First-principles data

PET-OMat-S (machine-learned potential) gives LaMnSiN [P4/nmm, No. 129] a cell volume per atom of 15.7 A^3/atom. rVV10 predicts that Ne [P6₃/mmc, No. 194] (at 1.5 gigapascals) has a cell volume per atom of 14.8 A^3/atom. MACE-MPA-0 (machine-learned potential) gives ordered Sn₀.₅Ge₂.₅Pb [Pmm2, No. 25] (uniaxial [001] strain of -2.25%) a cell volume per atom of 28.9 A^3/atom. PBEsol gives Ba₂Sc₂P₂O [I4/mmm, No. 139] a cell volume per atom of 26.3 A^3/atom. r2SCAN predicts that the indium gallium aluminum nitride In₂GaAlN₄ [Imm2, No. 44] (biaxially strained by -1% in the (001) plane) has a cell volume per atom of 13.2 A^3/atom. MACE-MPA-0 (machine-learned potential) gives Ta₇Ni intermetallic [Im3̄m, No. 229] (biaxially strained by +0.75% in the (110) plane) a cell volume per atom of 17.4 A^3/atom. PBEsol gives Sn₄Si₉C [Cm, No. 8] (uniaxial [001] strain of +0.8%) a cell volume per atom of 21.4 A^3/atom. MEAM (force field) gives Co₅Fe₃ intermetallic [Cmmm, No. 65] a cell volume per atom of 11.5 A^3/atom. r2SCAN gives CePtPO [P4/nmm, No. 129] (at 8 gigapascals) a cell volume per atom of 15.2 A^3/atom. MACE-MPA-0 (machine-learned potential) gives the hafnium titanium carbide HfTi₂C₄ [Immm, No. 71] a cell volume per atom of 9.4 A^3/atom. PBEsol gives NaZnSeH [R3̄m, No. 166] a cell volume per atom of 17.9 A^3/atom. AM05 predicts that NbRu₂Al intermetallic [P4/mmm, No. 123] (biaxially strained by -0.5% in the (100) plane) has a cell volume per atom of 14.2 A^3/atom. In experiments on unstrained NbRu2Al (Fm-3m), the volume is 14.43 Å³/atom (diffraction). MACE-MPA-0 (machine-learned potential) predicts that LaIrCoO6 [P312] (at 4 GPa) has a cell volume per atom of 12.7 A^3/atom. PET-OMat-S (machine-learned potential) predicts that Sc5Cu4Al [P4/mmm] has a cell volume per atom of 17.6 A^3/atom. HSE06 predicts that Cs₂NaNF₆ [Fm3̄m, No. 225] (at 3 gigapascals) has a cell volume per atom of 15.0 A^3/atom. r2SCAN predicts that GaAlSTeSe [P1, No. 1] (biaxially strained by -0.5% in the (100) plane) has a cell volume per atom of 26.6 A^3/atom. MACE-MPA-0 (machine-learned potential) gives Ag5SbS4 [C2/m] (-1% uniaxial strain along [100]) a cell volume per atom of 20.7 A^3/atom. In experiments on unstrained Ag5SbS4 (Cmc21), the volume is 21.06 Å³/atom (diffraction). PBEsol gives La2PdNiSn2 [P-6m2] a cell volume per atom of 23.4 A^3/atom. r2SCAN gives rhombohedral LaNiO₃ a cell volume per atom of 11.1 A^3/atom. In experiments on it, the volume is 11.25 Å³/atom (diffraction). PBEsol gives NiGa₃ intermetallic [P4₂/mnm, No. 136] a cell volume per atom of 15.7 A^3/atom. r2SCAN predicts that MgPd₃ intermetallic [Pmmn, No. 59] has a cell volume per atom of 15.3 A^3/atom. rev-vdW-DF2 gives the titanium tin platinum sulfide TiSn₂PtS₈ [Cm, No. 8] (at 2 gigapascals) a cell volume per atom of 19.8 A^3/atom. vdW-DF2 predicts that HfPdAg [I4mm] (+1% uniaxial strain along [110]) has a cell volume per atom of 19.5 A^3/atom. OFR2 gives antiperovskite Lu₃AlC a cell volume per atom of 20.6 A^3/atom.